DFT results

| crystal | symmetry | system | method | remark | result | experiment |
|---|---|---|---|---|---|---|
| K2TaNbO6 | Cm | +2% uniaxial strain along [001] | optB88-vdW | - | hole mass (harmonic mean over directions) 1.631 m_e | - |
| In3As2Sb | P-3m1 | - | PET-OMat-S (machine-learned potential) | - | volume 25.5 Å³/atom | - |
| Cu2CdTiSeS3 | P1 | - | LDA | doubtful: it includes the strain energy of another functional's geometry | energy of formation -0.69 eV/atom | - |
| CTe2 | P42/mnm | at 2 GPa | mBJ | - | computed smallest direct gap 0.736 eV | - |
| Cd7HgS7Se | R3m | -1% uniaxial strain along [0001] | PBEsol | - | energy relative to the unstrained cell 0.607 meV/atom; uniaxial stress, positive in tension -0.660 GPa | - |
| wurtzite ZnSe | P63mc | +3% uniaxial strain along [11-20] | HSE06 | - | mean electron mass 0.13 m_e | unstrained ZnSe (F-43m): electron mass 0.13 m_e |
| Sr2RhFeGe2 | P-4m2 | on the lattice of Sr2RhFeSi2 | r2SCAN | - | density of states within about 0.2 eV of the Fermi level 0.860 states/eV per atom; spin polarisation near the Fermi level -25.33 %; largest spin moment on one atom 2.441 μB | - |
| LuPdAl | Pnma | +3% uniaxial strain along [001] | r2SCAN | - | lattice constant a 6.685 Å; lattice constant b 4.315 Å; lattice constant c 7.901 Å; density 8.987 g/cm³; mean distance to the nearest neighbour 2.665 Å; shortest distance from Pd to its first shell of neighbours 2.573 Å | - |
| 2H-CuGaO2 | - | +2% uniaxial strain along [0001] | mBJ | - | computed smallest direct gap 2.417 eV | unstrained CuGaO2 (Pna21): band gap 1.47 eV (powder, diffuse reflectance absorption edge) |
| Sc6WO12 | R-3 | -2.4% biaxial strain in the (0001) plane | HSE06 | - | computed band gap 4.77 eV | - |
| MgBe2Zn2S5 | R3m | - | HSE06 | - | volume 18.1 Å³/atom | - |
| C38H22 | P21/c | at 2 GPa | DD-r²SCANH | - | computed band gap 2.12 eV | - |